Calculated properties

tetragonal CaZn<sub>2</sub>Ge<sub>2</sub> (I4/mmm), (114) slab by r2SCAN meta-GGA -> E<sub>vac</sub> − E<sub>F</sub> 3.91 eV
triclinic LaZr<sub>9</sub>O<sub>20</sub> (P1) by HSE06, on the structure from r²SCAN -> ε<sub>inf</sub> 4.83
CsCl-type CaPd by r2SCAN meta-GGA -> elastic shear modulus 23 GPa, Young's modulus 61 GPa
orthorhombic CaPbTi<sub>2</sub>O<sub>6</sub> (Pmc2<sub>1</sub>) by DFT (PBEsol) -> elastic shear modulus 69 GPa, Young's modulus 177 GPa
monoclinic Na<sub>3</sub>BP<sub>2</sub> (P2<sub>1</sub>/c) by strained cells' levels (r²SCAN, without spin-orbit coupling) -> deformation potential E<sub>def</sub> of the valence band 1.4 eV
hexagonal SnNbSe<sub>2</sub> (P-6m2) by r²SCAN, for the best-conducting or the mean polarisation (remark: above a zero of ε1 at 1.41 eV that is too damped to count) -> E<sub>pl</sub> of the lowest plasmon mode (best-conducting or average polarization) 19.90 eV
monoclinic Y<sub>3</sub>Se<sub>2</sub>S<sub>2</sub> (C2/m) by r²SCAN with the coupling to phonons -> electronic heat capacity coefficient calculated with r2SCAN, after any correction for spin-orbit interaction 5.04 mJ/(mol K²)
B32 sodium thallide by r2SCAN meta-GGA -> elastic shear modulus 8 GPa, Young's modulus 22 GPa
BaS3 (Aea2) by r²SCAN+rVV10 -> K<sub>0</sub> 32 GPa
rhombohedral ZnAl<sub>10</sub>O<sub>16</sub> (R3m) by Boltzmann equation in the hybrid HSE06 -> coherence fraction κ<sub>C</sub>/κ<sub>L</sub> at 300 K (HSE06, BTE) 6.57 %, κ<sub>L</sub> anisotropy (max/min) at 300 K from the HSE06 phonon BTE 1.01, phonon thermal conductivity κ<sub>ph</sub> in the direction where it is lowest, from the Boltzmann equation with HSE06 at 300 K 21.49 W/m-K, mean relative phonon linewidth at 300 K (BTE, HSE06) 0.81 %, κ<sub>l</sub>,avg (HSE06, T = 300 K) 21.6 W/m-K
TiFeCoAl (F-43m), temperature: 300 by HSE06 hybrid DFT -> largest principal value of the lattice thermal conductivity tensor at 300 K (HSE06, phonon BTE) 91.32 W/m-K, HSE06-BTE average κ<sub>lat</sub> at 300 K with no isotope scattering 109.30 W/m-K, four-phonon scattering rate normalized to the total rate for heat-carrying phonons at 300 K (BTE at the HSE06 level) 7.0 %, HSE06 BTE mean free path Λ<sub>50</sub> at 50% thermal conductivity accumulation at 300 K 77.9 nm, a-axis lattice thermal conductivity at 300 K (BTE, HSE06) 91.32 W/m-K, lattice thermal conductivity along the b axis at 300 K from the Boltzmann transport equation with HSE06 91.32 W/m-K
zircon-type holmium chromate(V) by r²SCAN+U (remark: 4f moments left out) -> net spin moment 0.17 Bohr magnetons per atom
orthorhombic ZnGeAsP (I2<sub>1</sub>2<sub>1</sub>2<sub>1</sub>), (103) slab by r2SCAN meta-GGA (remark: may be polar) -> γ<sub>surf</sub> 0.89 J/m2
ZnIn4P4S (R3m) by HSE06 hybrid DFT -> electron complexity factor (HSE06) 0.9, m<sub>e</sub>* (HSE06, lightest direction) 0.12 m_0, largest principal electron effective mass (HSE06) 0.12 m_0, minimum vertical separation between the two lowest conduction bands near the CBM (HSE06) 0.67 eV, assured HSE06 conduction-band complexity factor 0.9, assured conduction-band density of states effective mass at the HSE06 level 0.11 m_0
tetragonal zirconium silicon telluride (ZrSiTe) (P4/nmm) by r²SCAN+rVV10 -> volume 22.3 A^3/atom; vs measured: volume = 21.66 Å³/atom (295 K, diffraction)
orthorhombic Nb<sub>2</sub>Rh<sub>5</sub> (Cmmm), (131) slab by r2SCAN meta-GGA -> γ<sub>surf</sub> 2.67 J/m2
RbGeB3O7 (Pna21) by r2SCAN meta-GGA -> ρ 3.23 g/cm3, decomposition energy ΔE<sub>d</sub> (compound minus competing phases) -2 meV per atom, cohesive energy 5.99 eV atom⁻¹
hexagonal tantalum(IV) telluride (TaTe<sub>2</sub>) (P6<sub>3</sub>/mmc) by DFT-LDA -> elastic shear modulus 22 GPa, Young's modulus 56 GPa
monoclinic Gd<sub>3</sub>As<sub>2</sub>Te (C2/m), temperature: 300, mass of: As, mass: 127.6 by Boltzmann equation in r²SCAN, with As's mass set to 127.6 (remark: without scattering by electrons or spins; metallic, and in good metals electrons carry most of the heat; the lattice part leaves out scattering by electrons, so may be too high) -> average lattice thermal conductivity at 300 K (BTE, r2SCAN) with the atomic mass of one element changed 10.21 W/m-K, r2SCAN Boltzmann-transport lattice thermal conductivity κ<sub>l</sub> along the best-conducting direction at 300 K after mass substitution on one element 11.10 W/m-K, κ<sub>lat</sub> along the lowest-conductivity axis (T = 300 K, BTE, r²SCAN, mass of one atomic species changed) 9.42 W/m-K, κ<sub>L</sub>,max/κ<sub>L</sub>,min at 300 K (r²SCAN, BTE, mass of one element modified) 1.18, κ<sub>lat</sub> (avg., isotopically pure, 300 K, r2SCAN-BTE, mass of one element modified) 10.49 W/m-K, κ<sub>L</sub> along a at 300 K (BTE, r2SCAN, one element's mass modified) 10.88 W/m-K
rhombohedral LaMg<sub>2</sub>Ni<sub>9</sub> (R-3m) by r²SCAN, for the best-conducting or the mean polarisation -> E<sub>pl</sub> of the lowest plasmon mode (best-conducting or average polarization) 11.54 eV
Mg3Se2S (Cc) by G0W0 with spin-orbit coupling -> calculated band gap 4.75 eV
triclinic Sr<sub>4</sub>SnN<sub>4</sub> (P-1) by DD-r²SCANH with spin-orbit coupling -> calculated band gap 2.05 eV
tetragonal Sr<sub>2</sub>Ca<sub>2</sub>Sb<sub>2</sub>O (I4/mmm) by HSE06 hybrid DFT -> net spin moment 0.00 Bohr magnetons per atom
rhombohedral Ni<sub>2</sub>CuSi<sub>4</sub> (R-3m) by r2SCAN meta-GGA -> enthalpy of formation -0.28 eV atom⁻¹
rhombohedral Mg<sub>2</sub>GaSbO<sub>6</sub> (R3) by an optimally tuned hybrid with spin-orbit coupling -> calculated band gap 5.46 eV
Co5Ni3Al18 (Cm) by r2SCAN meta-GGA -> width of the photon-energy interval showing hyperbolic behaviour 0.00 eV, C* 1, lightness in CIE L*a*b* colour space 75, CIELAB red–green component 1, b* (yellowness/blueness) 0.0, plasma energy (minimum over polarisation directions) 2.39 eV
orthorhombic Ca<sub>3</sub>PbS<sub>4</sub> (Pmmm) by a fit to the RPA's screening (on r²SCAN's bands) -> screening parameter μ 1.25 Å⁻¹
Ba2Rh2Sn (Immm) by phonons alone in PBEsol, at 300 K -> electron λ<sub>mfp</sub>(300 K) 1.9 nm
tetragonal CuGaSnS<sub>4</sub> (I-4) by r²SCANh -> volume 21.9 A^3/atom
Mn2InCr3Se8 (R-3m) by r2SCAN meta-GGA (remark: without LO-TO splitting) -> highest-frequency Γ mode without LO–TO splitting 274 1/cm
orthorhombic lanthanum monogermanide (LaGe) (Cmcm), (010) slab by r2SCAN meta-GGA -> E<sub>vac</sub> − E<sub>F</sub> 2.28 eV
Ru$_{6}$UTm$_{5}$ (Immm, No. 71) by r2SCAN meta-GGA -> K<sub>0</sub> 140 GPa